Task: estimate the SevenNet-0+D3(BJ) (machine-learned potential) result for Br3F in Cmc21.
Answer: volume 27.9 Å3/atom

Q: What does r2SCAN+rVV10 give for orthorhombic NiIrW2 in Pmmm?
A: The volume is 14.0 Å3/atom.

Q: What does r2SCAN give for tetragonal HfZnN2 in I-42d (+1.6% biaxial strain in the (001) plane)?
A: The volume is 13.6 Å3/atom.

Q: What does PBEsol give for tetragonal ordered LaRuGe0.5Si0.5 in P4mm?
A: The volume is 21.1 Å3/atom.

Q: What does LDA give for monoclinic AlGa2Y2BAs6 in C2?
A: The volume is 23.4 Å3/atom.

Q: What does LAK give for triclinic PbMg2SiPAs3 in P1?
A: The volume is 26.3 Å3/atom.

As measured, AlCuS2 (I-42d) has a volume of 18.38 Å³/atom (diffraction).
Task: estimate the HSEsol result for trigonal AlCuS2 in P3m1.
Answer: volume 18.3 Å3/atom

Q: What does PBE0 give for trigonal InCaGeH in P3m1?
A: The volume is 20.3 Å3/atom.